DFT results

Calculations on indium hafnium nitride (InHf6N3) (P21/m) with PBEsol yield a mean atomic volume of 15.6 Å3/atom.
With HSE06, as a correction to r2SCAN+rVV10, we obtain for the (110) surface plane of thallium indium selenide (TlInSe2) (I4/mcm) (remark: about 1.4 eV more on a face of like energy) an ionization energy (HSE06) of 4.26 eV and a HSE06 electron affinity of the most stable surface of 3.33 eV.
Calculations on sodium zirconium sulfide (Na4ZrS4) (P42/nmc) (face: (0 0 1)) with r2SCAN+rVV10, with faces that a learned potential relaxed and DFT didn't yield an energy of formation of a 5 nm nanocrystal based on surface slabs optimised with an ML potential instead of DFT of -1.404 eV per atom.
With r²SCAN, we obtain for the (151) surface plane of terbium tin germanide (TbSnGe) (Cmcm) a work function φ of 3.62 eV.
Calculations on titanium tungsten carbide (Ti5WC6) (C2/m) with r²SCAN yield a bulk modulus B_0 of 286 GPa.
With r2SCAN+rVV10, we obtain for Ge3Si (P-4m2) an elongation of the Wulff shape of 1, an equilibrium crystal shape (ECS) flatness of 1.02, an average surface energy γ_avg of the Wulff particle of 1.36 J/m², an E_f of a 5 nm nanoparticle of 0.237 eV per atom, a particle sphericity from the Wulff construction of 0.97 and an A({001})/A_total from the Wulff construction of 2.1 %.
Calculations on the (001) surface plane of Ta6Mo5Ni intermetallic (Immm) with r²SCAN yield a F adsorption energy (r2SCAN) of -2.208 eV.
With HSE06, we obtain for tin tungsten oxide (Sn3WO6) (R-3) a computed smallest valence-to-conduction band separation at the same k-point of 1.65 eV, a crystallographic density D_x of 7.05 g cm⁻³ and a decomposition energy (negative if stable) of 141 meV per atom.
Calculations on titanium tantalum sulfide (TiTa4S10) (R3m) with r2SCAN+rVV10 yield a bulk modulus B_0 of 52 GPa.
Calculations on lithium magnesium gallium telluride (LiMg2GaTe4) (I-42m) with r2SCAN+rVV10 yield a crystallographic density D_x of 4.18 g cm⁻³, a decomposition energy (negative if stable) of 10 meV per atom and a cohesion energy of 3.15 eV per atom.
With r²SCAN, we obtain for Ti4PdCu intermetallic (Cmmm) a mean atomic volume of 15.7 Å3/atom.
Calculations on α-MoTe2 with r2SCAN+D4 yield a ΔH_f of -0.31 eV per atom. When MoTe2 (P21/m) is measured, the formation enthalpy is -84 kJ/mol (powder, 298.15 K, quoted from O'Hare and Hope).
Calculations on La5TcSn2 intermetallic (Ibam) with r2SCAN+rVV10 yield a maximum local magnetic moment of 0.21 μB, a net magnetization of 0.00 T and an abs((N_↑ − N_↓)/(N_↑ + N_↓)) at E_F of 0.00 %.
Calculations on copper manganese selenide (Cu4MnSe4) (I-42m) with r2SCAN+rVV10 yield an elastic shear modulus of 26 GPa and a Young's modulus E of 70 GPa.
Calculations on titanium zinc nitride (Ti4ZnN2) (P63/mmc) with r²SCAN yield a ΔH_f of -1.25 eV per atom.
With r²SCAN, we obtain for potassium vanadium nitride (KVN2) (Pbca) a bulk modulus B_0 of 59 GPa.
Calculations on Ag2MgIn2S5 (C2221) (elements: metals) with r²SCAN yield an energy cost of the most favourable interchange of two atoms of different species of 0.35 eV.
With r²SCAN, we obtain for La3Au4Al4 intermetallic (Immm) a ΔH_f of -0.80 eV per atom.
With r2SCAN+U, we obtain for CaMnZr2O6 (R3) a net spin moment of 0.00 Bohr magnetons per atom.
Calculations on rhodium bismuth sulfide (Rh7Bi4S4) (C2/m) with r²SCAN yield a net spin moment of 0.00 Bohr magnetons per atom.
With r²SCAN, we obtain for the (10-12) surface plane of Ti2SnC MAX phase a surface energy γ of 1.83 J/m².
Calculations on thallium copper tin telluride (Tl2Cu2SnTe4) (Fmm2) with HSE06 yield a computed energy band gap of 0.95 eV.
With r²SCAN, we obtain for FeCo4 intermetallic (I4/m) a mean atomic volume of 11.1 Å3/atom.
With G0W0@r2SCAN, we obtain for Tl2Te3 (Cc) a computed G₀W₀ quasiparticle band gap of 0.75 eV. In experiments on Tl2Te3 (C2/c), the band gap is 0.68 eV.
With r2SCAN+rVV10, we obtain for FeIn3Al8Sb12 (P1) a crystallographic density D_x of 4.75 g cm⁻³, a decomposition energy (negative if stable) of 63 meV per atom and a cohesion energy of 3.33 eV per atom.
With r2SCANh, we obtain for CaAg8Cd3Zn12Ga8S32 (P1) a ΔH_f of -0.86 eV per atom.
With r²SCAN, we obtain for the (110) surface plane of magnesium niobium oxide (MgNb2O6) (Pbcn) a surface energy γ of 1.12 J/m².
With HSE06, we obtain for potassium strontium cadmium antimonide (K2SrCdSb2) (Pmc21) a computed energy band gap of 0.89 eV.
With rev-vdW-DF2, we obtain for yttrium bismuth telluride (YBiTe3) (R3m) a crystallographic density D_x of 6.60 g cm⁻³ and a decomposition energy (negative if stable) of 22 meV per atom. When YBiTe3 (Bi2Te2S type, R-3m) is measured, the density is 6.78 g/cm³ (directly measured density).
Calculations on CaSiTeO6 (P312) with an estimate of Ce³⁺'s light (r2SCAN+U ΔSCF and a learned potential's force constants, scaled to measurement) yield a predicted energy of the 5d–4f luminescence of Ce³⁺ of 3.27 eV.
With r2SCAN+rVV10, we obtain for SrZnIn2Sn intermetallic (I4mm) a ΔH_f of -0.41 eV per atom.
Calculations on cesium gallium selenide (CsGaSe3) (P21/c) with r2SCAN+rVV10 yield a ΔH_f of -0.94 eV per atom.